Computed values

Zn4B6O13 (I-43m) by hybrid DFT (HSE06) => calculated bandgap energy 5.5 eV [measured: band gap = 5.82 eV (powder, absorption spectroscopy)]
terbium yttrium telluride (Tb4Y6Te15) (C2/m) by hybrid DFT (HSE06) (remark: 4f levels left out) => calculated bandgap energy 1.2 eV
thallium hafnium oxide (Tl2HfO3) (Pnma) by hybrid DFT (HSE06) => calculated bandgap energy 1.9 eV
cerium aluminum nitride (CeAl2N3) (Cmc21) by r2SCANh => calculated bandgap energy 1.5 eV
lead(II) oxide (Aem2) by G0W0 with spin-orbit coupling => calculated bandgap energy 2.8 eV [measured: PbO (tetragonal, P4/nmm): band gap = 1.9 eV (indirect)]
Li3NbSe4 (Pna21) by r2SCAN+rVV10 => calculated bandgap energy 2.1 eV
Zn7Ge(SH)8Cl8 (P1) by DFT (r2SCAN) => calculated bandgap energy 3.6 eV
Li2Mg2Hg3Al2S9 (Cm) by hybrid DFT (HSE06) => calculated bandgap energy 2.9 eV
calcium mercury oxide (CaHgO2) (R-3m) by hybrid DFT (HSE06) => calculated bandgap energy 3.8 eV
ZnAl2SiN4 (Pmc21) by hybrid DFT (HSE06) => calculated bandgap energy 5.1 eV
Na2GeO3 (Cmc21) by DD-r2SCANH with spin-orbit coupling => calculated bandgap energy 7.3 eV
lithium cyanamide (I4/mmm) by hybrid DFT (HSE06) => calculated bandgap energy 4.9 eV
potassium gadolinium hafnium oxide (KGdHfO4) (Pnma) by DFT (r2SCAN) => calculated bandgap energy 4.5 eV
LiFe2InGa2O8 (P2/m) by r2SCAN+U => calculated bandgap energy 2.0 eV
Ca9Y2O12 (C2/m) by hybrid DFT (HSE06) => calculated bandgap energy 5.0 eV
cesium tin telluride (Cs3SnTe3) (C2/c) by HSEsol => calculated bandgap energy 1.9 eV